First-principles data

* Zr4CAs4 (I4/mmm), -2.4% biaxial strain in the (001) plane: PET-OMat-S (machine-learned potential) cell volume per atom 25.9 A^3/atom
* W$_{2}$MoO$_{9}$ (Cmmm, No. 65), (010) biaxial strain, ε = -3%: DFT-PBEsol cell volume per atom 14.3 A^3/atom
* Sn$_{2}$SeTe (R$\bar{3}$m, No. 166): DFT-PBEsol cell volume per atom 28.6 A^3/atom
* Al$_{2}$B$_{3}$N$_{5}$ (C2, No. 5): PET-OMAD-S (machine-learned potential) cell volume per atom 7.5 A^3/atom
* Mg$_{3}$ZnS$_{4}$ (R$\bar{3}$m, No. 166), under 6 GPa: DFT-PBEsol cell volume per atom 15.9 A^3/atom
* CdI2-type stannic selenide: rev-vdW-DF2 cell volume per atom 26.3 A^3/atom [observed: volume 25.74 Å³/atom (diffraction)]
* Ni$_{4}$Ag$_{3}$In$_{3}$ (P2/m, No. 10), (100) biaxial strain, ε = +1.5%: DFT-PBE cell volume per atom 17.7 A^3/atom
* cubic hafnium(IV) oxide (Fm$\bar{3}$m, No. 225): DFT-PBE cell volume per atom 10.8 A^3/atom [observed: volume 11.15 Å³/atom (diffraction)]
* Nb$_{5}$MoC$_{3}$B$_{3}$ (P3m1, No. 156), under 7.5 GPa: PET-OMAD-S (machine-learned potential) cell volume per atom 11.0 A^3/atom
* InGa$_{2}$AlP$_{4}$ (R3m, No. 160): DFT-PBEsol cell volume per atom 21.5 A^3/atom
* Zn2Ge2AsP3 (C2), at 3 GPa: MACE-MPA-0 (machine-learned potential) cell volume per atom 20.4 A^3/atom
* BiScO$_{3}$ (bismuth scandium oxide) (R3m, No. 160), under 5 GPa: DFT-PBEsol cell volume per atom 13.7 A^3/atom [observed: BiScO3 (C2) at ambient pressure: volume 13.73 Å³/atom (diffraction)]